First-principles data

According to DFT (r2SCAN), monoclinic Ga₂Al₄P₃As₃ (Cm) has a calculated lowest direct band-gap energy E_dir of 1.811 eV. At the hybrid DFT (HSE06) level, orthorhombic Cs₃Na₆SbAs₂O₁₂ (I222) shows a calculated lowest direct band-gap energy E_dir of 4.629 eV. According to PBE0, ZnHfO3 (R-3c) has a calculated lowest direct band-gap energy E_dir of 6.005 eV. At the GW (G0W0@HSE06) level, ZnTe (P6422) shows a calculated lowest direct band-gap energy E_dir of 1.525 eV. When ZnTe (zinc blende, F-43m) is measured, the band gap is 2.25 eV. According to hybrid DFT (HSE06), orthorhombic InGa₄P₃Sb₂ (Imm2) has a calculated lowest direct band-gap energy E_dir of 0.762 eV. According to hybrid DFT (HSE06), Hf3TiO8 (Pmmm) (at 3 GPa) has a calculated lowest direct band-gap energy E_dir of 3.202 eV. At the DFT (r2SCAN) level, monoclinic Cd₃Zn₂Te₅ (Cm) (+0.8% equibiaxial strain in (100)) shows a calculated lowest direct band-gap energy E_dir of 1.283 eV. In the lab, Zn0.40Cd0.60Te (alloy, F-43m) shows a band gap of 1.84 eV (film, 4.5 K, exciton photoluminescence plus binding energy). At the B1WC level, cubic Cs₃YF₆ (Fm-3m) shows a calculated lowest direct band-gap energy E_dir of 7.697 eV.